{"compound": "Nb2VCN2", "space_group": "Cm", "method": "DFT-PBEsol", "bulk modulus [GPa]": 320}
{"compound": "TiNb2Mo3", "space_group": "Cmmm", "method": "hybrid DFT (HSE06)", "remark": "without LO-TO splitting", "highest zone-center phonon frequency [cm⁻¹]": 268}
{"compound": "ZnAl2SiN4", "space_group": "Pm", "method": "PET-MAD-S 1.6+D3(BJ) (machine-learned potential)", "remark": "without LO-TO splitting", "highest zone-center phonon frequency [cm⁻¹]": 954}
{"compound": "Rb2InBiI6", "space_group": "R-3", "system": "ε_biax = -1.2% in the (11-20) plane", "method": "DFT-PBEsol", "remark": "doubtful", "mean electronic relative permittivity": 7.382, "long-wavelength refractive index (mean over directions)": 2.717}
{"compound": "HAlO2", "space_group": "R3m", "method": "DFT-PBEsol", "volume [Å³ per atom]": 7.8, "measured": "HAlO2 (Pnma): volume = 7.37 Å³/atom (diffraction)"}
{"compound": "BiGaO3", "space_group": "Cm", "method": "DFT (LDA)", "formation energy [eV per atom]": -1.68}
{"compound": "Al5C3N", "space_group": "P63mc", "system": "ε_biax = -1% in the (0001) plane", "method": "DFT (r2SCAN)", "remark": "without LO-TO splitting", "highest zone-center phonon frequency [cm⁻¹]": 894, "measured": "unstrained Al5C3N (P63mc): highest zone-centre phonon = 855 cm⁻¹ (powder, Raman backscattering)"}
{"compound": "MgSn5", "space_group": "P-62m", "system": "+1.5% uniaxial strain along [0001]", "method": "optB88-vdW", "volume [Å³ per atom]": 29.0}